Computed values

Q: What does DFT-LDA give for ordered W0.5Mo0.5Se0.5Te1.5 [P3m1] (ε_biax = -1% in the (0001) plane) (remark: doubtful)?
A: The hole effective mass (harmonic mean over directions) is 0.610 m_0.

In experiments on unstrained BaZrO3 (Pm-3m), the volume is 14.73 Å³/atom (diffraction).
Task: estimate the PET-OMAD-S (machine-learned potential) result for cubic BaZrO3 [Pm-3m] (ε_biax = +1.6% in the (110) plane).
Answer: atomic volume 15 A^3/atom

As measured, TiP (P63/mmc) has a density of 4.08 g/cm³ (hexagonal, 298 K) and a = 3.487, c = 11.65 Å (TiP type).
Task: estimate the DFT (PBE) result for TiP [P63/mmc].
Answer: D_calc 4.223 g/cm³, ⟨dNN⟩ 2.465 angstrom, length of lattice vector a 3.496 angstrom, lattice parameter c 11.71 angstrom and mean bond length between the P site and its 6 nearest neighbours 2.495 angstrom

Task: estimate the HSE06@PBE result for SrBiO3 [P21/c] (+4.5% (001) biaxial strain, out-of-plane dimension fixed).
Answer: calculated Eg (direct) 1.689 eV

Q: What does DFT (PBE) give for InBNSb [Cm]?
A: The D_calc is 5.395 g/cm³, the ⟨dNN⟩ is 1.787 angstrom, the length of lattice vector a is 4.435 angstrom, the b-axis length is 6.321 angstrom, the lattice parameter c is 6.071 angstrom and the conventional unit-cell parameter β is 109.0 degrees.

Q: What does r2SCAN meta-GGA give for Ga3BAs4 [P-43m]?
A: The effective mass of electrons is 0.22 m_0.

Task: estimate the DFT (PBE) result for Sc2GaN3 [Cm].
Answer: calculated Eg (direct) 1.893 eV

Q: What does rSCAN give for Pt4GeSi3 [Pm] (-0.8% uniaxial strain along [010])?
A: The density of states within about 0.2 eV of the Fermi energy is 0.231 states/eV per atom.

Q: What does DFT (PBEsol) give for YAl2Si2 [P-3m1] (pressurized to 6 GPa)?
A: The (V − V0)/V0 is -6.132 %.

Experimentally, unstrained Ti3AlC2 (MAX phase, P63/mmc) has a band gap of 0 eV (a metal, no gap).
Q: What does DFT (PBEsol) give for Ti3AlC2 [P63/mmc] (+1.5% biaxial strain in the (0001) plane, other dimensions held)?
A: The calculated band-gap energy is 0.0 eV.

When unstrained CdS (P63mc) is measured, a = 4.14 Å. When unstrained CdS (hexagonal, P63mc) is measured, the density is 4.82 g/cm³ (298 K).
Q: What does DFT (PBEsol) give for greenockite (CdS) (+1% [11-20] uniaxial strain)?
A: The length of lattice vector a is 4.114 angstrom, the lattice parameter c is 6.686 angstrom, the D_calc is 4.861 g/cm³, the ⟨dNN⟩ is 2.519 angstrom, the smallest first-neighbour distance of cadmium is 2.519 angstrom and the maximum distance from Cd to its first-shell neighbors is 2.525 angstrom.

Q: What does PET-OMat-S (machine-learned potential) give for γ-TiCu [P4/nmm] (ε_biax = +1.5% in the (110) plane)?
A: The total energy per atom referenced to zero strain is 4.474 meV atom⁻¹ and the mean in-plane stress σ∥ (positive = tensile) is 3.256 GPa.

Q: What does PBE+D3(BJ) give for Cd2PI [R3m] (-1.5% biaxial strain in the (0001) plane)?
A: The relative change in the (0001) interplanar spacing is 0.887 %.

Task: estimate the DFT (PBEsol) result for ZrSe2 [Pca21].
Answer: ΔHf -1.2 eV per atom

Q: What does GFN1-xTB (tight binding) give for ordered In0.4Al0.6P0.4As0.6 [R3m] (ε_biax = -0.5% in the (11-20) plane)?
A: The atomic volume is 23 A^3/atom.

Q: What does DFT (PBE) give for LuAgTa4O12 [P-1]?
A: The calculated Eg (direct) is 2.526 eV.

Task: estimate the PBE0@PBE result for Ga8P3As3Sb2 [Pm] (+3.6% shear strain between [001] and [010]) (remark: doubtful: a single step from semilocal orbitals may not be sound here).
Answer: calculated Eg (direct) 1.406 eV

Task: estimate the WC result for InAlN2 [P3m1] (+0.8% biaxial strain in the (0001) plane).
Answer: atomic volume 13 A^3/atom

Task: estimate the DFT-LDA result for Ta2Mo2GeSi7 [Imm2].
Answer: density of states within about 0.4 eV of the Fermi energy 0.290 states/eV per atom

Task: estimate the DFT (PBE) result for KNaNiF4 [Fmm2] (-1% biaxial strain in the (001) plane).
Answer: atomic volume 14 A^3/atom

Q: What does WC give for TiCrC2 [R-3m] (ε_biax = +1.5% in the (0001) plane)?
A: The density of states within about 0.2 eV of the Fermi energy is 0.547 states/eV per atom and the ⟨vF⟩ is 2.698 10⁵ m/s.

Task: estimate the MACE-MPA-0 (machine-learned potential) result for AgCoO2 [P63mc].
Answer: total-energy difference E − E_R-3m 5.42 meV atom⁻¹

Task: estimate the r2SCAN meta-GGA result for IrLi3N [Pm-3m].
Answer: calculated band-gap energy 0.0 eV

Q: What does DFT (PBEsol) give for Pt2Zn3 [P63/mmc] (keeping the Pt2Sn3 lattice) (remark: doubtful)?
A: The density of states within about 0.2 eV of the Fermi energy is 0.415 states/eV per atom.